{"formula": "ordered Ga0.5Al0.5P", "sg": "P-4m2", "case": "(110) plane strained biaxially by -2.4%", "xc": "PET-OMat-S (machine-learned potential)", "volume per atom [Å3/atom]": 20.3}
{"formula": "Ti2PdCu", "sg": "P4/mmm", "xc": "MACE-MPA-0 (machine-learned potential)", "remark": "doubtful: it relaxed to a cell whose proportions differ from the given one's by over 8%", "stiffness matrix element C11 [GPa]": 138.4, "stiffness matrix element C12 [GPa]": 151.1, "stiffness matrix element C13 [GPa]": 113.9, "stiffness matrix element C33 [GPa]": 132.8, "stiffness matrix element C44 [GPa]": 56.87}
{"formula": "TiSiCSn", "sg": "R3m", "xc": "PET-OMat-S (machine-learned potential)", "min. optical phonon freq. at Γ (imag. as negative) [cm⁻¹]": 73.32}
{"formula": "CaPdO3", "sg": "P6322", "xc": "SG4", "low-frequency dielectric constant": 10.8}
{"formula": "TiSn2Se6", "sg": "C2/m", "case": "(001) plane strained biaxially by -2%", "xc": "r²SCAN+rVV10", "DOS within ~0.2 eV of EF [states/eV per atom]": 0.163}
{"formula": "Ga2Al2N3P", "sg": "Pmm2", "xc": "PET-OMAD-S (machine-learned potential)", "remark": "without LO-TO splitting", "highest phonon wavenumber at q = 0 (without LO–TO splitting) [cm⁻¹]": 642}
{"formula": "Ir2Ag3", "sg": "R-3m", "xc": "PBEsol", "stiffness matrix element C33 [GPa]": 290.1, "stiffness matrix element C44 [GPa]": 45.39, "Poisson's ratio (Hill)": 0.345, "speed of sound (longitudinal, polycrystalline) [km s⁻¹]": 4.441, "vt (polycrystal) [km s⁻¹]": 2.161, "θD^el [K]": 290.8}
{"formula": "RuCu8", "sg": "I4/mmm", "xc": "r2SCAN", "remark": "without LO-TO splitting", "highest phonon wavenumber at q = 0 (without LO–TO splitting) [cm⁻¹]": 235}
{"formula": "ordered Hf0.5Ti0.5Si", "sg": "Pmn2_1", "xc": "HISS", "DOS within ~0.2 eV of EF [states/eV per atom]": 0.175}
{"formula": "TlSnGaF6", "sg": "P3", "xc": "r2SCAN", "remark": "doubtful", "directional harmonic mean hole mass ⟨1/mh*⟩⁻¹ [m0]": 2.279}
{"formula": "AgTlTe", "sg": "P-6m2", "xc": "HSE06", "remark": "doubtful: it includes the strain energy of another functional's geometry", "relative energy E_rel (reference: Pnma structure) [meV atom⁻¹]": 17.28}
{"formula": "LiS8", "sg": "P-1", "case": "at 3 GPa", "xc": "r²SCAN+D3(BJ)", "volume per atom [Å3/atom]": 18.9}
{"formula": "platinum monoboride (PtB)", "sg": "P6_3/mmc", "xc": "HSE06", "volume per atom [Å3/atom]": 10.9, "lab value": "volume = 9.91 Å³/atom (diffraction)"}
{"formula": "HfTa2N", "sg": "P4/nmm", "xc": "HSE06", "min. optical phonon freq. at Γ (imag. as negative) [cm⁻¹]": 78.87}
{"formula": "AlB5P5As", "sg": "Pm", "xc": "AM05", "DOS within ~0.4 eV of EF [states/eV per atom]": 0.060}
{"formula": "ZrInSe", "sg": "P4/nmm", "xc": "PBEsol", "formation energy from the elements [eV atom⁻¹]": -0.81}
{"formula": "AgAuCdGeTe4", "sg": "I-4", "xc": "r2SCAN", "volume per atom [Å3/atom]": 32.0}
{"formula": "tungsten ditelluride (WTe2)", "sg": "R3m", "case": "(0001) plane strained biaxially by -1.5%", "xc": "r²SCAN+rVV10", "lattice strain Δd/d0 of the (0001) planes [%]": 1.033}
{"formula": "LaSc3S4", "sg": "Pm-3m", "case": "(001) plane strained biaxially by -1.5%", "xc": "r2SCAN", "min. optical phonon freq. at Γ (imag. as negative) [cm⁻¹]": 91.58}
{"formula": "Au2SbTe", "sg": "P-6m2", "xc": "PBEsol", "formation energy from the elements [eV atom⁻¹]": 0.00}
{"formula": "Y4OS3", "sg": "Cmmm", "xc": "MACE-MPA-0 (machine-learned potential)", "volume per atom [Å3/atom]": 19.5}
{"formula": "ordered Cd0.6Hg0.4Se0.4Te0.6", "sg": "R3m", "xc": "LDA", "formation energy from the elements [eV atom⁻¹]": -0.31}
{"formula": "LuScCu2O2S2", "sg": "P4mm", "xc": "MACE-MPA-0 (machine-learned potential)", "formation energy from the elements [eV atom⁻¹]": -2.00}
{"formula": "NbRuIrCu", "sg": "Pmmm", "xc": "MACE-MPA-0 (machine-learned potential)", "bulk modulus B0 [GPa]": 288}